Measurements on RbZn4As3 (P4/mmm) find a volume of 22.52 Å³/atom (200 K, diffraction).
Q: What does r2SCAN give for RbZn4As3 (P4/mmm)?
A: The mean atomic volume is 22.4 Å³ per atom.

As measured, In2Si2O7 (C2/m) has a volume of 11.89 Å³/atom (300 K, diffraction).
Q: What does r2SCAN give for pyrochlore indium disilicate?
A: The mean atomic volume is 9.5 Å³ per atom.

In experiments on Na3Mn(CO3)(PO4) (P21/m), the volume is 12.04 Å³/atom (diffraction).
Q: What does r²SCAN+U give for Na3Mn(CO3)(PO4) (P21/m)?
A: The mean atomic volume is 11.9 Å³ per atom.

Q: What does r²SCAN+U give for Ag2VF6 (P42/mnm)?
A: The mean atomic volume is 15.1 Å³ per atom.

Q: What does r²SCAN+rVV10 give for Zn(O2)F2 (P2/c)?
A: The mean atomic volume is 13.4 Å³ per atom.

Q: What does r2SCAN give for InV3O9 (C2/c)?
A: The mean atomic volume is 16.7 Å³ per atom.

Q: What does r²SCAN+rVV10 give for Bi4SeS2 (R-3m)?
A: The mean atomic volume is 29.1 Å³ per atom.

Task: estimate the r²SCAN+rVV10 result for NaGaCl4 (P212121).
Answer: mean atomic volume 24.8 Å³ per atom

Q: What does r2SCAN give for Mg2ZnO3 (Cc)?
A: The mean atomic volume is 11.8 Å³ per atom.

Q: What does r²SCAN+rVV10 give for In3Te2Se (I4/mmm)?
A: The mean atomic volume is 28.1 Å³ per atom.

Q: What does r2SCAN give for Ba2Cu2US5 (C2/m)?
A: The mean atomic volume is 23.5 Å³ per atom.

As measured, KLuS2 (R-3m) has a volume of 24.61 Å³/atom (301 K, diffraction).
Q: What does r2SCAN give for KLuS2 (R-3m)?
A: The mean atomic volume is 24.7 Å³ per atom.